With r²SCAN, harmonic, we obtain for Sr2Rb2Te2O9 in P-3m1 a lowest optical phonon frequency ω_opt(Γ) in r2SCAN (< 0 if imaginary) of -113 cm^-1, an ω_max(Γ) (r2SCAN, no LO-TO splitting) of 806 cm^-1, a minimum r2SCAN phonon frequency at cell-doubling zone-boundary points (negative if imaginary) of -114 cm^-1, a phonon ω_min (r2SCAN, negative if imaginary, else 0) of -114 cm^-1 and an upper limit of the r2SCAN phonon spectrum of 806 cm^-1.
With r²SCAN, harmonic, we obtain for SrSb in P6_3/mmc a lowest optical phonon frequency ω_opt(Γ) in r2SCAN (< 0 if imaginary) of -128 cm^-1, an ω_max(Γ) (r2SCAN, no LO-TO splitting) of 136 cm^-1, a minimum r2SCAN phonon frequency at cell-doubling zone-boundary points (negative if imaginary) of -133 cm^-1, a phonon ω_min (r2SCAN, negative if imaginary, else 0) of -133 cm^-1 and an upper limit of the r2SCAN phonon spectrum of 141 cm^-1.
Calculations on LaTlSe2 in P6_3/mmc (element: Tl) with r²SCAN, harmonic yield a lowest optical phonon frequency ω_opt(Γ) in r2SCAN (< 0 if imaginary) of 31 cm^-1, an ω_max(Γ) (r2SCAN, no LO-TO splitting) of 189 cm^-1, a minimum r2SCAN phonon frequency at cell-doubling zone-boundary points (negative if imaginary) of 17 cm^-1, a phonon ω_min (r2SCAN, negative if imaginary, else 0) of 0 cm^-1, an upper limit of the r2SCAN phonon spectrum of 189 cm^-1 and a centre of gravity of the r²SCAN vibrational density of states of 93 cm^-1.
With r²SCAN, harmonic, we obtain for NbAlK2O5 in P-6m2 a lowest optical phonon frequency ω_opt(Γ) in r2SCAN (< 0 if imaginary) of 48 cm^-1, an ω_max(Γ) (r2SCAN, no LO-TO splitting) of 1001 cm^-1, a minimum r2SCAN phonon frequency at cell-doubling zone-boundary points (negative if imaginary) of -26 cm^-1, a phonon ω_min (r2SCAN, negative if imaginary, else 0) of -26 cm^-1 and an upper limit of the r2SCAN phonon spectrum of 1040 cm^-1.
Calculations on Ba2MgUO6 in Fm-3m with r²SCAN, harmonic yield a lowest optical phonon frequency ω_opt(Γ) in r2SCAN (< 0 if imaginary) of -6 cm^-1, an ω_max(Γ) (r2SCAN, no LO-TO splitting) of 751 cm^-1, a minimum r2SCAN phonon frequency at cell-doubling zone-boundary points (negative if imaginary) of 67 cm^-1, an upper limit of the r2SCAN phonon spectrum of 751 cm^-1 and an octahedral rotation mode frequency (r2SCAN, negative means imaginary) of -6 cm^-1. When it is measured, the highest zone-centre phonon is 753 cm⁻¹ (powder, Raman).
Calculations on Bi2RbBrF6 in P-3m1 with r²SCAN+rVV10, harmonic yield a lowest optical phonon frequency ω_opt(Γ) in r2SCAN (< 0 if imaginary) of -32 cm^-1, an ω_max(Γ) (r2SCAN, no LO-TO splitting) of 494 cm^-1, a minimum r2SCAN phonon frequency at cell-doubling zone-boundary points (negative if imaginary) of -31 cm^-1, a phonon ω_min (r2SCAN, negative if imaginary, else 0) of -32 cm^-1 and an upper limit of the r2SCAN phonon spectrum of 497 cm^-1.
Calculations on NaBTeO5 in C2 with r²SCAN, harmonic yield a lowest optical phonon frequency ω_opt(Γ) in r2SCAN (< 0 if imaginary) of 105 cm^-1, an ω_max(Γ) (r2SCAN, no LO-TO splitting) of 1071 cm^-1, a minimum r2SCAN phonon frequency at cell-doubling zone-boundary points (negative if imaginary) of 60 cm^-1, a phonon ω_min (r2SCAN, negative if imaginary, else 0) of 0 cm^-1, an upper limit of the r2SCAN phonon spectrum of 1141 cm^-1 and a centre of gravity of the r²SCAN vibrational density of states of 468 cm^-1.
With r²SCAN, harmonic, we obtain for zircon thorium orthogermanate (element: Th) a lowest optical phonon frequency ω_opt(Γ) in r2SCAN (< 0 if imaginary) of 107 cm^-1, an ω_max(Γ) (r2SCAN, no LO-TO splitting) of 827 cm^-1, a minimum r2SCAN phonon frequency at cell-doubling zone-boundary points (negative if imaginary) of 44 cm^-1, a phonon ω_min (r2SCAN, negative if imaginary, else 0) of 0 cm^-1, an upper limit of the r2SCAN phonon spectrum of 853 cm^-1 and a centre of gravity of the r²SCAN vibrational density of states of 357 cm^-1.
Calculations on BiAg2TeI3 in Pm with r²SCAN+rVV10, harmonic yield a lowest optical phonon frequency ω_opt(Γ) in r2SCAN (< 0 if imaginary) of 22 cm^-1, an ω_max(Γ) (r2SCAN, no LO-TO splitting) of 148 cm^-1, a minimum r2SCAN phonon frequency at cell-doubling zone-boundary points (negative if imaginary) of 11 cm^-1, a phonon ω_min (r2SCAN, negative if imaginary, else 0) of 0 cm^-1, an upper limit of the r2SCAN phonon spectrum of 151 cm^-1 and a centre of gravity of the r²SCAN vibrational density of states of 79 cm^-1.
Calculations on ThRb2Br6 in I4/m with r²SCAN+rVV10, harmonic yield a lowest optical phonon frequency ω_opt(Γ) in r2SCAN (< 0 if imaginary) of 19 cm^-1, an ω_max(Γ) (r2SCAN, no LO-TO splitting) of 191 cm^-1, a minimum r2SCAN phonon frequency at cell-doubling zone-boundary points (negative if imaginary) of 9 cm^-1, a phonon ω_min (r2SCAN, negative if imaginary, else 0) of 0 cm^-1, an upper limit of the r2SCAN phonon spectrum of 211 cm^-1 and a centre of gravity of the r²SCAN vibrational density of states of 84 cm^-1.
Calculations on zavaritskite (BiOF) in P4/nmm with r²SCAN+rVV10, harmonic yield a lowest optical phonon frequency ω_opt(Γ) in r2SCAN (< 0 if imaginary) of 45 cm^-1, an ω_max(Γ) (r2SCAN, no LO-TO splitting) of 541 cm^-1, a minimum r2SCAN phonon frequency at cell-doubling zone-boundary points (negative if imaginary) of -34 cm^-1, a phonon ω_min (r2SCAN, negative if imaginary, else 0) of -34 cm^-1 and an upper limit of the r2SCAN phonon spectrum of 591 cm^-1.
Calculations on BiSr2Cs2As in P4mm with r²SCAN+rVV10, harmonic yield a lowest optical phonon frequency ω_opt(Γ) in r2SCAN (< 0 if imaginary) of 28 cm^-1, an ω_max(Γ) (r2SCAN, no LO-TO splitting) of 145 cm^-1, a minimum r2SCAN phonon frequency at cell-doubling zone-boundary points (negative if imaginary) of 14 cm^-1, a phonon ω_min (r2SCAN, negative if imaginary, else 0) of 0 cm^-1, an upper limit of the r2SCAN phonon spectrum of 159 cm^-1 and a centre of gravity of the r²SCAN vibrational density of states of 79 cm^-1.
Calculations on Ta2Sr2Ba2O9 in P-3m1 with r²SCAN, harmonic yield a lowest optical phonon frequency ω_opt(Γ) in r2SCAN (< 0 if imaginary) of -113 cm^-1, an ω_max(Γ) (r2SCAN, no LO-TO splitting) of 843 cm^-1, a minimum r2SCAN phonon frequency at cell-doubling zone-boundary points (negative if imaginary) of -132 cm^-1, a phonon ω_min (r2SCAN, negative if imaginary, else 0) of -132 cm^-1 and an upper limit of the r2SCAN phonon spectrum of 860 cm^-1.
Calculations on Be2MgN2 in P-3m1 with r²SCAN, harmonic yield a lowest optical phonon frequency ω_opt(Γ) in r2SCAN (< 0 if imaginary) of 329 cm^-1, an ω_max(Γ) (r2SCAN, no LO-TO splitting) of 812 cm^-1, a minimum r2SCAN phonon frequency at cell-doubling zone-boundary points (negative if imaginary) of 216 cm^-1, a phonon ω_min (r2SCAN, negative if imaginary, else 0) of 0 cm^-1, an upper limit of the r2SCAN phonon spectrum of 981 cm^-1 and a centre of gravity of the r²SCAN vibrational density of states of 562 cm^-1.
With r²SCAN+rVV10, harmonic, we obtain for ZnSi(OH)6 in R3 a lowest optical phonon frequency ω_opt(Γ) in r2SCAN (< 0 if imaginary) of 117 cm^-1, an ω_max(Γ) (r2SCAN, no LO-TO splitting) of 3597 cm^-1, a minimum r2SCAN phonon frequency at cell-doubling zone-boundary points (negative if imaginary) of 70 cm^-1, a phonon ω_min (r2SCAN, negative if imaginary, else 0) of 0 cm^-1, an upper limit of the r2SCAN phonon spectrum of 3616 cm^-1 and a centre of gravity of the r²SCAN vibrational density of states of 989 cm^-1.
With r²SCAN+rVV10, harmonic, we obtain for SnSc2F8 in Immm a lowest optical phonon frequency ω_opt(Γ) in r2SCAN (< 0 if imaginary) of 42 cm^-1, an ω_max(Γ) (r2SCAN, no LO-TO splitting) of 605 cm^-1, a minimum r2SCAN phonon frequency at cell-doubling zone-boundary points (negative if imaginary) of -16 cm^-1 and an upper limit of the r2SCAN phonon spectrum of 653 cm^-1.
Calculations on dibarium titanate (Ba2TiO4) in C2/m with r²SCAN, harmonic yield a lowest optical phonon frequency ω_opt(Γ) in r2SCAN (< 0 if imaginary) of 54 cm^-1, an ω_max(Γ) (r2SCAN, no LO-TO splitting) of 759 cm^-1, a minimum r2SCAN phonon frequency at cell-doubling zone-boundary points (negative if imaginary) of 26 cm^-1, a phonon ω_min (r2SCAN, negative if imaginary, else 0) of 0 cm^-1, an upper limit of the r2SCAN phonon spectrum of 786 cm^-1 and a centre of gravity of the r²SCAN vibrational density of states of 290 cm^-1.
With r²SCAN, harmonic, we obtain for CsKAu2Cl6 in I-4m2 (element: K) a lowest optical phonon frequency ω_opt(Γ) in r2SCAN (< 0 if imaginary) of -31 cm^-1, an ω_max(Γ) (r2SCAN, no LO-TO splitting) of 329 cm^-1, a minimum r2SCAN phonon frequency at cell-doubling zone-boundary points (negative if imaginary) of -27 cm^-1, a phonon ω_min (r2SCAN, negative if imaginary, else 0) of -31 cm^-1 and an upper limit of the r2SCAN phonon spectrum of 340 cm^-1.
Calculations on BaXeF8 in I-4 with r²SCAN, harmonic yield a lowest optical phonon frequency ω_opt(Γ) in r2SCAN (< 0 if imaginary) of 44 cm^-1, an ω_max(Γ) (r2SCAN, no LO-TO splitting) of 512 cm^-1, a minimum r2SCAN phonon frequency at cell-doubling zone-boundary points (negative if imaginary) of -27 cm^-1, a phonon ω_min (r2SCAN, negative if imaginary, else 0) of -27 cm^-1 and an upper limit of the r2SCAN phonon spectrum of 528 cm^-1.
With r²SCAN, harmonic, we obtain for calcium dioxide (CaO2) in Pa-3 a lowest optical phonon frequency ω_opt(Γ) in r2SCAN (< 0 if imaginary) of 121 cm^-1, an ω_max(Γ) (r2SCAN, no LO-TO splitting) of 893 cm^-1, a minimum r2SCAN phonon frequency at cell-doubling zone-boundary points (negative if imaginary) of -61 cm^-1, a phonon ω_min (r2SCAN, negative if imaginary, else 0) of -61 cm^-1 and an upper limit of the r2SCAN phonon spectrum of 893 cm^-1.
With r²SCAN, harmonic, we obtain for calcium yttrium aluminate (CaYAlO4) in P4/nmm a lowest optical phonon frequency ω_opt(Γ) in r2SCAN (< 0 if imaginary) of 91 cm^-1, an ω_max(Γ) (r2SCAN, no LO-TO splitting) of 804 cm^-1, a minimum r2SCAN phonon frequency at cell-doubling zone-boundary points (negative if imaginary) of -89 cm^-1, a phonon ω_min (r2SCAN, negative if imaginary, else 0) of -89 cm^-1 and an upper limit of the r2SCAN phonon spectrum of 868 cm^-1.
Calculations on ZrLi2Br4Cl2 in Cc with r²SCAN, harmonic yield a lowest optical phonon frequency ω_opt(Γ) in r2SCAN (< 0 if imaginary) of 30 cm^-1, an ω_max(Γ) (r2SCAN, no LO-TO splitting) of 321 cm^-1, a minimum r2SCAN phonon frequency at cell-doubling zone-boundary points (negative if imaginary) of 15 cm^-1, a phonon ω_min (r2SCAN, negative if imaginary, else 0) of 0 cm^-1, an upper limit of the r2SCAN phonon spectrum of 338 cm^-1 and a centre of gravity of the r²SCAN vibrational density of states of 146 cm^-1.
Calculations on NbLiN2 in P3m1 with r²SCAN, harmonic yield a lowest optical phonon frequency ω_opt(Γ) in r2SCAN (< 0 if imaginary) of -39 cm^-1, an ω_max(Γ) (r2SCAN, no LO-TO splitting) of 680 cm^-1, a minimum r2SCAN phonon frequency at cell-doubling zone-boundary points (negative if imaginary) of -116 cm^-1, a phonon ω_min (r2SCAN, negative if imaginary, else 0) of -116 cm^-1 and an upper limit of the r2SCAN phonon spectrum of 742 cm^-1.
With r²SCAN, harmonic, we obtain for BEL (La2Be2O5) in C2/c a lowest optical phonon frequency ω_opt(Γ) in r2SCAN (< 0 if imaginary) of 56 cm^-1, an ω_max(Γ) (r2SCAN, no LO-TO splitting) of 831 cm^-1, a minimum r2SCAN phonon frequency at cell-doubling zone-boundary points (negative if imaginary) of 32 cm^-1, a phonon ω_min (r2SCAN, negative if imaginary, else 0) of 0 cm^-1, an upper limit of the r2SCAN phonon spectrum of 908 cm^-1 and a centre of gravity of the r²SCAN vibrational density of states of 407 cm^-1.